Q: What does r²SCAN give for tetragonal NbPtAl2 [No. 123]?
A: The volumetric mass density is 9.158 g/cc, the mean NN distance is 2.699 Å, the lattice parameter a is 2.909 Å, the lattice parameter c is 7.328 Å and the mean Pt-site bond distance (CN = 8) is 2.641 Å.

Q: What does PET-OMAD-S (machine-learned potential) give for rhombohedral NaLaIn2I6 [No. 146]?
A: The formation enthalpy is -1.07 eV atom⁻¹.

Task: estimate the MS2 result for hexagonal-diamond Ge [P63/mmc].
Answer: cell volume per atom 23.0 Å³/atom
In the lab, Ge (Fd-3m) shows a volume of 22.63 Å³/atom (298 K, diffraction).

Q: What does PET-OMAD-S (machine-learned potential) give for Cd2Hg2SeTe3 [R3m]?
A: The lowest zone-centre optic mode frequency (negative when imaginary) is 16.38 cm-1.

Task: estimate the r²SCAN result for trigonal BaBe2P2 [No. 164].
Answer: average electron effective mass 0.36 mₑ

Task: estimate the rev-vdW-DF2 result for VPd2Au [P4/mmm].
Answer: second-order elastic constant C13 148.9 GPa, second-order elastic constant C33 241.7 GPa, second-order elastic constant C44 70.45 GPa, polycrystalline Poisson's ratio ν (Hill average) 0.355, speed of sound (longitudinal, polycrystalline) 4.571 km/s and transverse sound velocity vt of the polycrystalline aggregate 2.169 km/s

Task: estimate the PBEsol result for PbSnS2 [R-3m] (+1.5% biaxial strain in the (0001) plane, other dimensions held).
Answer: elastic strain energy 4.324 meV/atom and ⟨σ∥⟩ (tension positive) 1.887 GPa

Task: estimate the PBEsol result for orthorhombic ScGaN2 [No. 65].
Answer: calculated energy band gap 0.98 eV

Q: What does MACE-MPA-0 (machine-learned potential) give for orthorhombic TaNb5 [No. 65] (remark: without LO-TO splitting)?
A: The ω_max(Γ) is 180 cm-1.

Q: What does SG4 give for monoclinic In3Al2AsN2P2 [No. 8]?
A: The cell volume per atom is 18.9 Å³/atom.

Q: What does TASK give for rhombohedral FrKF2 [No. 166]?
A: The average electron effective mass is 0.44 mₑ.

Q: What does r²SCAN give for Y2ZrP3 [I4/mmm] (+1% biaxial strain in the (001) plane, other dimensions held)?
A: The average DOS within approximately ±0.2 eV of the Fermi level is 0.259 states/eV per atom, the elastic strain energy is 3.637 meV/atom and the ⟨σ∥⟩ (tension positive) is 2.668 GPa.

Q: What does PBEsol give for orthorhombic InAl4As4Sb [No. 44]?
A: The speed of sound (longitudinal, polycrystalline) is 5.069 km/s, the transverse sound velocity vt of the polycrystalline aggregate is 2.821 km/s and the Debye temperature from elastic constants is 319.8 K.

Task: estimate the vdW-DF result for monoclinic SrPdO3 [No. 12].
Answer: orientationally averaged effective hole mass (harmonic average) 2.501 mₑ

Task: estimate the PBEsol result for AlB2N2P [I-4m2].
Answer: average electron effective mass 0.33 mₑ

Q: What does AM05 give for trigonal NiAu3In2 [No. 164]?
A: The cell volume per atom is 17.2 Å³/atom.